{"compound": "AuSbO2", "space_group": "R-3m, no. 166", "system": "P = 2.5 GPa", "method": "PBEsol", "lattice parameter a [Å]": 3.554, "c lattice constant [Å]": 18.23, "ρ_calc [g/cm^3]": 8.759, "average nearest-neighbor distance ⟨dNN⟩ [Å]": 2.075, "minimum first-shell distance around O [Å]": 2.000, "distance from O to its farthest first-shell neighbor [Å]": 2.000}
{"compound": "ordered Si0.5Ge0.5", "space_group": "P-6m2, no. 187", "method": "PBE", "lattice parameter a [Å]": 3.954, "c lattice constant [Å]": 6.522, "ρ_calc [g/cm^3]": 3.787, "average nearest-neighbor distance ⟨dNN⟩ [Å]": 2.403, "minimum first-shell distance around Ge [Å]": 2.426, "distance from Ge to its farthest first-shell neighbor [Å]": 2.501}
{"compound": "palladinite (PdO)", "expt.": "a = 3.03, c = 5.33 Å (diffraction), density 8.3 g/cm³ (tetragonal, 298 K)", "method": "PBEsol", "lattice parameter a [Å]": 3.033, "c lattice constant [Å]": 5.341, "ρ_calc [g/cm^3]": 8.273, "average nearest-neighbor distance ⟨dNN⟩ [Å]": 2.021}
{"compound": "GdFeO3-type BaZrS3", "system": "-3% equibiaxial strain in (010)", "expt.": "BaZrS3 (Pnma): a = 7.061, b = 9.977, c = 7.014 Å (powder XRD, on the paper's own axes)", "method": "PBE", "lattice parameter a [Å]": 6.953, "unit-cell parameter b [Å]": 10.30, "c lattice constant [Å]": 6.816, "ρ_calc [g/cm^3]": 4.420, "average nearest-neighbor distance ⟨dNN⟩ [Å]": 2.647, "minimum first-shell distance around Ba [Å]": 3.120}
{"compound": "Ba2TiSnO6", "space_group": "P4/mmm, no. 123", "system": "-1% equibiaxial strain in (001)", "method": "PBE", "lattice parameter a [Å]": 5.745, "c lattice constant [Å]": 4.156, "ρ_calc [g/cm^3]": 6.504, "average nearest-neighbor distance ⟨dNN⟩ [Å]": 2.185, "minimum first-shell distance around Ba [Å]": 2.873, "distance from Ba to its farthest first-shell neighbor [Å]": 2.906}
{"compound": "ilmenite-type LiTaO3", "expt.": "LiTaO3 (trigonal, R3c): density 7.45 g/cm³ (single crystal, 298 K)", "method": "PBEsol", "lattice parameter a [Å]": 5.209, "c lattice constant [Å]": 14.21, "ρ_calc [g/cm^3]": 7.037, "average nearest-neighbor distance ⟨dNN⟩ [Å]": 1.960}
{"compound": "β-FeB", "system": "-1.5% equibiaxial strain in (001)", "expt.": "FeB (Pnma): a = 5.501, b = 2.948, c = 4.06 Å (powder X-ray diffraction, on the paper's own axes); unstrained FeB (orthorhombic, Pnma): density 6.73 g/cm³", "method": "PBE", "lattice parameter a [Å]": 5.362, "unit-cell parameter b [Å]": 2.903, "c lattice constant [Å]": 4.055, "ρ_calc [g/cm^3]": 7.014, "average nearest-neighbor distance ⟨dNN⟩ [Å]": 1.950, "minimum first-shell distance around Fe [Å]": 2.120}
{"compound": "VNbN2", "space_group": "P3m1, no. 156", "system": "P = 1.5 GPa", "method": "PBE", "lattice parameter a [Å]": 3.097, "c lattice constant [Å]": 5.724, "ρ_calc [g/cm^3]": 6.003, "average nearest-neighbor distance ⟨dNN⟩ [Å]": 1.904, "minimum first-shell distance around Nb [Å]": 2.015, "distance from Nb to its farthest first-shell neighbor [Å]": 2.118}
{"compound": "delafossite CuRhO2", "system": "uniaxially strained by +0.8% along [1-100]", "expt.": "unstrained CuRhO2 (R-3m): a = 3.082, c = 17.094 Å (powder X-ray diffraction at room temperature)", "method": "r2SCAN", "lattice parameter a [Å]": 3.106, "c lattice constant [Å]": 17.03, "ρ_calc [g/cm^3]": 6.983, "average nearest-neighbor distance ⟨dNN⟩ [Å]": 1.887, "minimum first-shell distance around Cu [Å]": 1.832, "distance from Cu to its farthest first-shell neighbor [Å]": 1.832}
{"compound": "Nb4CN3", "space_group": "Pmm2", "system": "at 3 GPa", "method": "PBE", "lattice parameter a [Å]": 2.976, "unit-cell parameter b [Å]": 5.723, "c lattice constant [Å]": 5.144, "ρ_calc [g/cm^3]": 8.067, "average nearest-neighbor distance ⟨dNN⟩ [Å]": 2.226, "minimum first-shell distance around Nb [Å]": 2.220}
{"compound": "ordered MnSe0.5Te0.5", "space_group": "P-6m2, no. 187", "method": "PBEsol", "lattice parameter a [Å]": 3.811, "c lattice constant [Å]": 6.236, "ρ_calc [g/cm^3]": 6.701, "average nearest-neighbor distance ⟨dNN⟩ [Å]": 2.661}
{"compound": "K2Mn3O4", "space_group": "C2/c, no. 15", "method": "PBE+U", "lattice parameter a [Å]": 15.31, "unit-cell parameter b [Å]": 6.674, "c lattice constant [Å]": 5.949, "interaxial angle β in the conventional cell [deg]": 103.9}
{"compound": "In3AlP3As", "space_group": "Aem2", "system": "-1% uniaxial strain along [010]", "method": "PBEsol", "lattice parameter a [Å]": 8.242, "unit-cell parameter b [Å]": 8.138, "c lattice constant [Å]": 11.67, "ρ_calc [g/cm^3]": 4.575, "average nearest-neighbor distance ⟨dNN⟩ [Å]": 2.446, "minimum first-shell distance around In [Å]": 2.533}
{"compound": "YSc2Al2N5", "space_group": "Immm, no. 71", "method": "PBEsol", "lattice parameter a [Å]": 3.104, "unit-cell parameter b [Å]": 4.514, "c lattice constant [Å]": 15.56, "ρ_calc [g/cm^3]": 4.611, "average nearest-neighbor distance ⟨dNN⟩ [Å]": 2.133}
{"compound": "Fe6Co2PtNi3", "space_group": "Pm, no. 6", "system": "+1.2% equibiaxial strain in (001)", "method": "PBE", "lattice parameter a [Å]": 5.834, "unit-cell parameter b [Å]": 3.616, "c lattice constant [Å]": 7.092, "ρ_calc [g/cm^3]": 9.605, "average nearest-neighbor distance ⟨dNN⟩ [Å]": 2.497, "minimum first-shell distance around Fe [Å]": 2.459}
{"compound": "CuInSe2", "space_group": "P-4m2", "system": "at 0.5 GPa", "expt.": "CuInSe2 (chalcopyrite, I-42d) at ambient pressure: density 5.77 g/cm³", "method": "PBEsol", "lattice parameter a [Å]": 4.091, "c lattice constant [Å]": 5.726, "ρ_calc [g/cm^3]": 5.827, "average nearest-neighbor distance ⟨dNN⟩ [Å]": 2.447, "minimum first-shell distance around In [Å]": 2.611, "distance from In to its farthest first-shell neighbor [Å]": 2.611}